Computed values

[PBEsol] Ni3Sb2PBr (C2), +1.5% uniaxial strain along [100]: cell volume per atom = 17.2 A^3/atom
[r2SCAN+D3(BJ)-ATM] wolframite-type scandium tantalate (P2/c): cell volume per atom = 11.6 A^3/atom
[PBE] HfN (P63/mmc), -0.8% uniaxial strain along [0001]: cell volume per atom = 11.6 A^3/atom [experiment: unstrained HfN (Fm-3m): volume 11.53 Å³/atom (diffraction)]
[rVV10] ZrSnTe4 (P-3m1): cell volume per atom = 32.7 A^3/atom
[PET-MAD-S 1.6 (machine-learned potential)] PZO (Amm2), +2.4% biaxial strain in the (001) plane: cell volume per atom = 15.0 A^3/atom [experiment: unstrained PbZrO3 (Amm2): volume 14.36 Å³/atom (diffraction)]
[PBE] 2H-aluminum nitride, at 12 GPa: cell volume per atom = 10.1 A^3/atom [experiment: AlN (P63mc) at ambient pressure: volume 10.43 Å³/atom (diffraction)]
[PBEsol] CrTiVN3 (P-3m1): cell volume per atom = 8.8 A^3/atom
[PBEsol] LiCuIn2Se4 (I-4), -1.5% biaxial strain in the (001) plane: cell volume per atom = 24.6 A^3/atom
[SevenNet-l3i5 (machine-learned potential)] GeSi3 (P3m1), at 2 GPa: cell volume per atom = 20.7 A^3/atom
[PBEsol] HfZrCN (R3m), +1.5% biaxial strain in the (0001) plane: cell volume per atom = 12.3 A^3/atom
[LDA] BAlAsSb (R3m): cell volume per atom = 20.2 A^3/atom
[PET-OMat-S (machine-learned potential)] In3P2As (I-4m2), +0.8% biaxial strain in the (100) plane: cell volume per atom = 27.8 A^3/atom
[revPBE+D3(BJ)] 1T-tin(IV) selenide (P-3m1), -3% uniaxial strain along [1-100]: cell volume per atom = 24.5 A^3/atom [experiment: unstrained SnSe2 (P-3m1): volume 25.74 Å³/atom (diffraction)]
[PET-OMAD-S (machine-learned potential)] AuZn3 (Pm-3m): cell volume per atom = 14.5 A^3/atom [experiment: AuZn3 (Pm-3n): volume 15.43 Å³/atom (diffraction)]
[PBE] KCuZrS3 (Cmcm): cell volume per atom = 22.1 A^3/atom
[r2SCAN] manganese dioxide (P4_2nm), -0.5% uniaxial strain along [110]: cell volume per atom = 9.1 A^3/atom [experiment: unstrained MnO2 (P42/mnm): volume 9.25 Å³/atom (diffraction)]
[PBEsol] W2Mo5 (C2/m), at 7.5 GPa: cell volume per atom = 15.1 A^3/atom
[PET-OMAD-S (machine-learned potential)] HfZrTi2Si8 (Cm), -0.5% biaxial strain in the (001) plane: cell volume per atom = 14.9 A^3/atom
[PBEsol] hafnia (Pa-3): cell volume per atom = 11.4 A^3/atom [experiment: HfO2 (P21/c): volume 11.53 Å³/atom (diffraction)]
[PET-OMAD-S (machine-learned potential)] NiPd2In (F-43m), at 6 GPa: cell volume per atom = 14.3 A^3/atom
[SevenNet-l3i5 (machine-learned potential)] ZrNbN2 (P4/mmm): cell volume per atom = 11.6 A^3/atom
[PET-OMat-S (machine-learned potential)] InGa2N3 (Imm2): cell volume per atom = 13.1 A^3/atom
[PET-OMat-S (machine-learned potential)] Ni3Sn (R-3m): cell volume per atom = 14.1 A^3/atom [experiment: Ni3Sn (Fm-3m): volume 13.37 Å³/atom (diffraction)]
[PET-OMat-S (machine-learned potential)] Mn2PtNi5 (Pmmm), -1% uniaxial strain along [100]: cell volume per atom = 11.9 A^3/atom